Compound & Space group & Case & Method & Result & lab value \\
\hline
Co4NiGe2 & R-3m & - & AM05 & N(E) within ~0.2 eV of EF 1.092 states/eV per atom; spin polarization around the Fermi energy -32.91 %; largest atomic spin magnetic moment 0.557 Bohr magnetons & - \\
cubic TiLaO3 & - & at 16 GPa & DFT-PBEsol & N(E) within ~0.2 eV of EF 0.356 states/eV per atom & - \\
AgLaSbF & P4/nmm & -2% uniaxial strain along [001] & MS-B86bl & N(E) within ~0.2 eV of EF 0.032 states/eV per atom & - \\
AlMn2B2 MAB phase & - & -1.2% biaxial strain in the (100) plane & HISS & N(E) within ~0.2 eV of EF 0.170 states/eV per atom; spin polarization around the Fermi energy -9.56 %; largest atomic spin magnetic moment 0.871 Bohr magnetons & unstrained AlMn2B2 (Cmmm): ordered moment 0.71 μB (for Mn, 1.6 K, neutron powder diffraction) \\
Ru2La3Ge3 & C2/m & -2% biaxial strain in the (010) plane & DFT-PBEsol & N(E) within ~0.2 eV of EF 0.520 states/eV per atom; E_strain 8.354 meV per atom; avg. in-plane stress (+ = tension) -3.051 GPa & - \\
NiBa4 & Pm-3m & - & DFT-r2SCAN & N(E) within ~0.2 eV of EF 0.788 states/eV per atom; G_Hill 8.13 GPa; polycrystalline Young's modulus (Hill) 20.22 GPa; elastic stiffness coefficient c11 22.37 GPa; elastic stiffness coefficient c12 8.54 GPa; elastic stiffness coefficient c44 9.06 GPa & - \\
Ba4AsTe3 & Pm-3m & - & DFT-PBEsol & N(E) within ~0.2 eV of EF 0.609 states/eV per atom; G_Hill 15.77 GPa; polycrystalline Young's modulus (Hill) 40.79 GPa; elastic stiffness coefficient c11 77.12 GPa; elastic stiffness coefficient c12 10.69 GPa; elastic stiffness coefficient c44 9.08 GPa & - \\
TiWTe4 & Cm & - & DFT-HSE06 & N(E) within ~0.2 eV of EF 0.472 states/eV per atom & - \\
MnTiTe4 & C2/m & at 2 GPa & optB88-vdW & N(E) within ~0.2 eV of EF 0.462 states/eV per atom; spin polarization around the Fermi energy 48.80 %; largest atomic spin magnetic moment 3.232 Bohr magnetons & - \\
ZnPbSrSb2 & Cmc21 & - & TPSS & N(E) within ~0.2 eV of EF 0.067 states/eV per atom & - \\
HfPd4Al3 & R-3m & - & DFT-r2SCAN & N(E) within ~0.2 eV of EF 0.445 states/eV per atom & - \\
Fe2Ni3Cu & P4/mmm & +1.5% biaxial strain in the (110) plane & OFR2 & N(E) within ~0.2 eV of EF 0.681 states/eV per atom; spin polarization around the Fermi energy -47.20 %; largest atomic spin magnetic moment 2.651 Bohr magnetons & - \\
Rh5Co3 & P4/mmm & - & GAM & N(E) within ~0.2 eV of EF 1.217 states/eV per atom; spin polarization around the Fermi energy -53.73 %; largest atomic spin magnetic moment 2.155 Bohr magnetons & - \\
TaHfSeTe3 & Pm & -2% biaxial strain in the (001) plane & DFT-HSE06 & N(E) within ~0.2 eV of EF 0.382 states/eV per atom & - \\
AlPt2Mg & P4/mmm & +1% uniaxial strain along [001], other dimensions held & DFT (LDA) & N(E) within ~0.2 eV of EF 0.294 states/eV per atom; average Fermi velocity 7.188 10⁵ m/s; E_strain 0.949 meV per atom; σ_uniaxial (tensile > 0) 2.247 GPa & - \\
AlB2-type TiB2 & P6/mmm & +3.6% uniaxial strain along [11-20] & BLYP & N(E) within ~0.2 eV of EF 0.151 states/eV per atom; average Fermi velocity 4.132 10⁵ m/s; E_strain 19.07 meV per atom; σ_uniaxial (tensile > 0) 18.95 GPa & - \\